Simulation summary

PET-OMat-S (machine-learned potential) gives magnesium cobaltite (space group #227) a modulus of rigidity (Hill average) of 70.08 GPa, a Young's modulus (Voigt–Reuss–Hill average) of 186.7 GPa, an elastic constant C11 of 242.8 GPa, an elastic constant C12 of 156.1 GPa, an elastic constant C44 of 96.68 GPa and a Poisson's ratio from the Hill-averaged bulk and shear moduli of 0.332.
GGA-PBEsol predicts that FeTlO3 (space group #148) (under +0.75% shear between [1-100] and [11-20]) has a magnetic moment per atom of 0.00 μB/atom.
MACE-MPA-0 (machine-learned potential) gives CuZn2Ge (space group #194) a lowest optical-branch frequency at the BZ center (negative for an imaginary mode) of 30.67 1/cm.
PET-OMAD-S (machine-learned potential) predicts that LiVSe2 (space group #160) (-0.75% (0001) biaxial strain) has an average volume per atom of 16.2 A^3/atom.
GGA-PBEsol predicts that AlNi2Cu5 (space group #12) has a formation energy of -0.14 eV/atom.
TASK predicts that Mg2YSbO6 (space group #146) (under +3.6% shear between [0001] and [1-100]) (remark: doubtful) has a mh* (harmonic average over directions) of 4.030 m_e.
rev-vdW-DF2 predicts that Se3Te2 (space group #9) has a lattice constant a of 8.748 angstrom, a unit-cell parameter b of 13.71 angstrom, a lattice parameter c of 6.474 angstrom, a volumetric mass density of 4.708 g/cm3, a ⟨dNN⟩ of 2.528 angstrom and an angle between the a and c axes of the conventional cell of 116.6 deg.
mBEEF predicts that barium aluminum niobate (space group #225) (+1% (111) biaxial strain) (remark: doubtful: the result may have an error that comes from the set-up or the analysis) has a conduction-band effective mass of 1.17 m_e.
rev-vdW-DF2 gives CSe2 (space group P42/mnm) (+1.5% shear strain between [110] and [001]) (remark: doubtful) a mh* (harmonic average over directions) of 0.945 m_e.
r²SCAN gives Sr2AuBiO6 (space group #12) a compression modulus of 104 GPa.
MN12-SX gives ruthenium(VIII) oxide (space group #15) a computed VBM–CBM gap of 3.71 eV.
HSE gives Co2NiIn2 (space group #160) a magnetic moment per atom of 0.82 μB/atom.
PET-OMat-S (machine-learned potential) predicts that Ni6HfGe4 (space group #187) has a compression modulus of 164 GPa.
r²SCAN gives TiRh7 (space group #225) (+2% (110) biaxial strain) (remark: doubtful: the k-mesh, or the interpolation on it, may be too coarse) a near-Fermi-level density of states (DOS, window half-width ≈ 0.2 eV) of 0.900 states/eV per atom.
HSE predicts that PbGeAs2 (space group #122) (P = 1 GPa) has a computed VBM–CBM gap of 0.24 eV.
GGA-PBEsol gives LiCrS2 (space group C2/m) (at 1.5 GPa) an average volume per atom of 14.7 A^3/atom. Measurements on LiCrS2 (P-3m1) at ambient pressure find a volume of 15.57 Å³/atom (diffraction).
r²SCAN predicts that LiCuAl2Se2S2 (space group #5) has a conduction-band effective mass of 0.33 m_e.
Tersoff (force field) gives SiGe (space group #187) (-1.5% (10-10) biaxial strain) (remark: without LO-TO splitting) a maximum zone-center phonon frequency (no LO-TO splitting) of 523 1/cm. Measurements on Si0.5Ge0.5 (diamond-type random alloy, Fd-3m) find a highest zone-centre phonon of 490 cm⁻¹ (film, 300 K, Raman scattering).
r2SCAN-L predicts that W2SSe3 (space group #156) (remark: doubtful: it includes the strain energy of another functional's geometry) has a formation energy of -0.65 eV/atom.
r²SCAN gives Pb3Hg2Se5 (space group R-3m) an average volume per atom of 27.0 A^3/atom.
WC gives LaLiCdAs2 (space group P3m1) (+1.5% biaxial strain in the (0001) plane, other dimensions held) a mh* (harmonic average over directions) of 0.227 m_e.
WC predicts that CrCu5As (space group #123) (remark: not the ground state) has a near-Fermi-level density of states (DOS, window half-width ≈ 0.2 eV) of 0.567 states/eV per atom, a DOS spin polarization near EF of 7.92 % and a largest local magnetic moment (spin contribution) of 3.124 μB.
GW (G0W0@r2SCAN) gives HfZrSi4C6 (space group Cm) a computed VBM–CBM gap of 0.98 eV.
SOGGA predicts that Y2Mn2Ga2B (space group C2/m) (+1% biaxial strain in the (100) plane, other dimensions held) has a near-Fermi-level density of states (DOS, window half-width ≈ 0.2 eV) of 0.655 states/eV per atom.
r²SCAN gives Mg3TaS4 (space group #65) a formation energy of -1.21 eV/atom.
DFT-LDA predicts that Ni3Pt4Cu (space group #123) (+1% axial strain in the [001] direction) has a magnetic moment per atom of 0.33 μB/atom.
r²SCAN gives Ni8PdAuSn2 (space group P-1) (at 5 GPa) a computed VBM–CBM gap of 0.00 eV.
HSE gives La3Ru2Zn4 (space group C2/m) a formation energy of -0.32 eV/atom.
GGA-PBEsol gives SrPd2In (space group #194) a computed VBM–CBM gap of 0.00 eV.
r²SCAN gives Pb3Zn3S2Te4 (space group P4mm) (on the lattice of Pb3Cd3S2Te4) a near-Fermi-level density of states (DOS, window half-width ≈ 0.4 eV) of 0.268 states/eV per atom.
rSCAN gives Li2MgNi3H9 (space group #164) (+3% (0001) biaxial strain) a near-Fermi-level density of states (DOS, window half-width ≈ 0.4 eV) of 0.139 states/eV per atom.
r2SCAN+rVV10 gives CS14 (space group #166) (P = 2 GPa) an average volume per atom of 22.6 A^3/atom. Measurements on CS14 (R-3m) at ambient pressure find a volume of 25.30 Å³/atom (diffraction).